DFT results

Q: What does GGA-PBEsol give for InGa4P3As2 (Cm)?
A: The average electron effective mass is 0.06 m0.

Task: estimate the r²SCAN result for AlBP2 (P-4m2) (remark: doubtful: the cell and its end members may not have kept one structure).
Answer: energy relative to the composition-weighted average of BP and AlP in their F-43m forms 276.8 meV atom⁻¹

Q: What does GGA-PBE give for the (100) face of NbWCr2N2 (P4/nmm, tetragonal) (slab thickness = 9.0 Å) (remark: doubtful)?
A: The surface energy σ is 2.90 J m⁻².

Q: What does GGA-PBEsol give for CaCdC2O6 (R-3, rhombohedral)?
A: The frequency of the highest optical mode at Γ in the computed cell is 1409 cm-1 and the energy relative to the composition-weighted average of CaCO3 and CdCO3 in their R-3c forms is -0.700 meV atom⁻¹.

Q: What does PET-OMAD-S (machine-learned potential) give for a neutral Se vacancy (next to 3 W) in NbWSe4 (P-6m2) (24-atom cell, from the pure elements) (remark: doubtful: it includes the strain energy of another functional's geometry)?
A: The ΔEf is 3.62 eV.

Q: What does GGA-PBEsol give for Va_Si⁰ (site 1 of 2) in ZrSi5N8 (I-4, tetragonal) (28-site supercell, all Δμ = 0 relative to the elemental phases)?
A: The ΔEf is 7.48 eV.

Q: What does GGA-PBEsol give for CaZnMn4Se8 (F-43m) (remark: not the ground state)?
A: The net magnetization is 1.14 Bohr magnetons per atom.

Q: What does HSE06@PBE give for the (110) face of Na2LiGaAs2 (Cmce, orthorhombic) (slab thickness = 13.9 Å)?
A: The calculated band gap Eg is 1.31 eV.

Task: estimate the HSE06@PBE result for a free-standing 2D crystal of ordered Bi2S1.5Se1.5 (C2/m, monoclinic) (2-layer slab).
Answer: ionization energy 5.96 eV

Q: What does EAM (force field) give for the (110) surface of L10 PdNi (P4/mmm) (9.4 Å film)?
A: The surface energy σ is 1.64 J m⁻².

Task: estimate the GGA-PBEsol result for the (11-20) face of Si2CGe (R3m, rhombohedral) (slab thickness = 5.0 Å).
Answer: nearest-neighbor distance averaged over all atoms 1.999 Å, distance between the top and bottom atomic planes of the slab 4.697 Å and separation of the closest pair of atoms 1.807 Å

Q: What does MEAM (force field) give for the (0001) face of Ag (R-3m, rhombohedral) (slab thickness = 4.7 Å)?
A: The surface energy σ is 0.82 J m⁻².
Measurements on Ag (Fm-3m) find a mean surface energy of 1.13 J/m² (solid-vapor).

Q: What does LDA give for LiCa3MgB3N6 (R-3m, rhombohedral)?
A: The reciprocal of the direction-averaged inverse hole effective mass is 0.799 m0.

Q: What does GGA-PBE give for Sb_B⁰ in GaBSb2 (R3m, rhombohedral) (28-site supercell, all Δμ = 0 relative to the elemental phases) (remark: doubtful: it includes the strain energy of another functional's geometry)?
A: The ΔEf is 0.98 eV.

Q: What does SCAN give for Va_S⁰ (site 1 of 2) in ordered TiTe0.25S0.75 (P-6m2, hexagonal) (32-site supercell, all Δμ = 0 relative to the elemental phases) (remark: doubtful: it includes the strain energy of another functional's geometry)?
A: The ΔEf is 4.59 eV.

Q: What does PW91 give for Ti_Al (site 1 of 2) in ordered In0.5Ga0.5AlSe3 (P1, triclinic) (dopant: Ti, 25%)?
A: The net μ_spin per cell is 0.998 μ_B and the highest spin magnetic moment among all atomic sites is 0.740 μ_B.

Task: estimate the LDA result for the (11-20) face of NbWCN (P3m1, trigonal) (slab thickness = 5.8 Å).
Answer: calculated band gap Eg 0.00 eV

Task: estimate the PET-OMat-S (machine-learned potential) result for Ga_Si in Mo5B2Si (Fmmm, orthorhombic) (1 of 4 replaced).
Answer: energy of substitution 1.05 eV

Q: What does PBE+D3(BJ) give for CdHgI4 (P-4m2)?
A: The calculated maximum gap around the Fermi energy is 1.429 eV and the calculated energy separation between the highest filled and lowest empty states is 1.429 eV.

Q: What does PBE+D3(BJ) give for a free-standing 2D crystal of Nb2W3S5Se5 (Cm, monoclinic) (2-layer slab)?
A: The nearest-neighbor distance averaged over all atoms is 2.465 Å, the thickness t measured between outermost atomic centres is 9.662 Å and the average spacing between adjacent layers is 6.127 Å.

Task: estimate the r²SCAN result for ScMnNi2P2 (Pmc21, orthorhombic).
Answer: net magnetization 0.66 Bohr magnetons per atom

Task: estimate the PBE+D3(BJ) result for BaS2 (Cmcm, orthorhombic).
Answer: calculated band gap Eg 0.97 eV
As measured, BaS2 (C2/c) has a band gap of 2.72 eV (nanostructure, diffuse reflectance).

Task: estimate the GGA-PBEsol result for Pb_Sb in marcasite-type RuSb2 (1 of 16 replaced).
Answer: calculated energy separation between the highest filled and lowest empty states 0.000 eV

Q: What does GGA-PBE give for Cd substituting for Ni in NiO (R-3m) (1 in 14) (remark: doubtful: it includes the strain energy of another functional's geometry)?
A: The energy of substitution is -0.05 eV.

Task: estimate the GGA-PBE result for O_i⁰ in ordered Hf0.5Zr0.25Ti0.25O2 (Pm, monoclinic) (24 atoms per supercell).
Answer: calculated maximum gap around the Fermi energy 2.609 eV and calculated energy separation between the highest filled and lowest empty states 2.609 eV

Q: What does PET-MAD-S 1.6 (machine-learned potential) give for HfZr4TaNbN7 (Cm)?
A: The V/N is 11.7 Å^3/atom.

Task: estimate the LDA result for Si_P in ordered AlP0.25As0.25Sb0.5 (R3m, rhombohedral) (1 of 4 replaced).
Answer: energy of substitution 1.75 eV

Task: estimate the SCAN result for LiPt2Sn (P63/mmc, hexagonal).
Answer: density of electronic states g(E) within roughly 0.4 eV on either side of the Fermi level 0.415 states/eV per atom

Q: What does PET-MAD-S 1.6 (machine-learned potential) give for NbN (I41md, tetragonal)?
A: The V/N is 10.9 Å^3/atom.
Experimentally, NbN (Fm-3m) has a volume of 10.52 Å³/atom (diffraction).

Task: estimate the GGA-PBEsol result for Sc substituting for Ca in CrB-type CaSi (Cmcm) (1 in 16).
Answer: lattice parameter a 4.435 Å, b-axis length 10.60 Å, c 3.846 Å, mean dopant–neighbour distance over the 15 closest atoms 3.371 Å and per-atom volume change ΔV/V0 -1.765 %

Task: estimate the PET-MAD-S 1.6 (machine-learned potential) result for Zr_Ti (site 2 of 2) in Ti2IrPtSi4 (Pm, monoclinic) (1 of 8 replaced).
Answer: energy of substitution -0.02 eV

Q: What does GGA-PBE give for the (11-20) face of TiSiC2 (P3m1, trigonal) (slab thickness = 9.7 Å)?
A: The calculated minimum vertical band gap is 0.973 eV.